Simulation summary

* InAl2P2As [I-4m2]: DFT (LDA) volume 22.2 Å³ per atom
* HfPtSi [F-43m], -0.75% biaxial strain in the (111) plane: RPBE calculated smallest direct gap 2.092 eV
* rocksalt barium oxide [Fm-3m]: B3LYP calculated band gap 3.70 eV [experimental value: band gap = 3.95 eV]
* zinc oxide (ZnO), +1% uniaxial strain along [0001]: Tersoff (force field) energy relative to the unstrained cell 0.546 meV/atom, uniaxial stress, positive in tension 1.518 GPa